DFT results

* elpasolite-type N2H8NaInF6: r2SCAN E_f -1.60 eV/atom
* AlYLi6O6 (space group No. 146): HSE06 theoretical minimum direct band gap 6.35 eV
* wurtzite ZnS (space group No. 186): r2SCAN ρ_calc 4.13 g/cc, decomposition energy ΔEd (compound minus competing phases) -598 meV/atom; vs measured: density 4.09 g/cm³ (wurtzite 2H, X-ray density)
* CaLiAs (space group No. 189): r2SCAN average volume per atom 20.9 Å^3/atom
* LaNiC2 (space group Cc): r2SCAN magnetic moment 0.00 μ_B/atom
* AgCsF4 (space group No. 12): r2SCAN E_f -1.91 eV/atom
* BeScSi2 (space group No. 129): PBE average volume per atom 14.6 Å^3/atom
* MnPt (space group Pm-3m): r2SCAN average volume per atom 14.8 Å^3/atom; vs measured: MnPt (P4/mmm): volume 13.79 Å³/atom (diffraction)
* Sc2La2SrO7 (space group No. 139): PBE0 magnetic moment 0.00 μ_B/atom
* CaGeF6 (space group No. 163): r2SCAN average volume per atom 13.8 Å^3/atom
* TiCaS2 (space group No. 166): r2SCAN average volume per atom 19.3 Å^3/atom
* Sr2Ni3O6 (space group R-3c): r²SCAN+U (remark: the magnetic order is undecided) magnetic moment 0.00 μ_B/atom